Computed values

PET-MAD-S 1.6 (machine-learned potential) predicts that Zr₃WMo₂N₆ (P3m1) has a mean atomic volume of 11 Å³/atom.

r2SCAN gives ordered Sn₀.₅Ge₀.₅ (P6₃mc) an elastic tensor component C44 of 28.57 GPa.

MACE-MPA-0 (machine-learned potential) predicts that Cd₃CS (Pmmm) (remark: doubtful: it relaxed to a cell whose proportions differ from the given one's by over 8%) has a min. optical phonon freq. at Γ (imag. as negative) of -75.08 cm-1.

rSCAN predicts that MnFe₃ (P4/mmm) (under biaxial strain of +2% in the (110) plane) has an electronic density of states near the Fermi level (within about 0.2 eV) of 0.945 states/eV per atom, an avg. Fermi velocity vF of 3.194 10⁵ m/s, a spin polarisation of the electronic states near the Fermi level of -52.92 % and a maximum spin magnetic moment on a single atom of 3.177 μ_B.

PBE gives KLiO₈I₂ (R3̄m) (remark: doubtful) a reciprocal of the direction-averaged inverse hole effective mass of 2.927 m_e.

PBE+U predicts that Mn4CrO8 (C2/m) has a maximum spin magnetic moment on a single atom of 4.600 μ_B.

PBE gives Sr₂Mn₃Ge₅ (Ibam) a net magnetization of 0.9 μB per atom.

HSE06@PBE gives InGaAl₂P₄ (P4̄2m) (-2.4% axial strain in the [001] direction) a calculated minimum direct band gap of 2.380 eV.

MACE-MPA-0 (machine-learned potential) gives La2FeVO6 (P4/mmm) a mean atomic volume of 12 Å³/atom.

MS2 gives ordered In₀.₅Ga₀.₅Sb (P3m1) (remark: doubtful: it includes the strain energy of another functional's geometry) a ΔHf of -0.1 eV atom⁻¹.

PBE predicts that ordered Ga₀.₇₅Al₀.₂₅P (Pmm2) (-1% axial strain in the [001] direction) (remark: doubtful) has an effective mass of electrons of 0.31 m_e.

r2SCAN predicts that CdZnSn₂O₆ (R3) has a mean atomic volume of 12 Å³/atom.

r2SCAN predicts that InLiO (P4/mmm) has an electronic density of states near the Fermi level (within about 0.4 eV) of 0.138 states/eV per atom.

Experimentally, Al2Cu (I4/mcm) has a volume of 14.96 Å³/atom (diffraction). vdW-DF-cx predicts that fluorite-type Al₂Cu has a mean atomic volume of 16 Å³/atom.

PBEsol+D3(BJ) predicts that ordered CsCl₀.₅Br₀.₅ (P4/mmm) (under biaxial strain of +3% in the (001) plane) has an effective mass of electrons of 0.35 m_e.

Experimentally, unstrained TiO2 (P42/mnm) has a volume of 10.41 Å³/atom (diffraction). GFN1-xTB (tight binding) predicts that rutile (titania) (under biaxial strain of -0.5% in the (001) plane) has a mean atomic volume of 9 Å³/atom.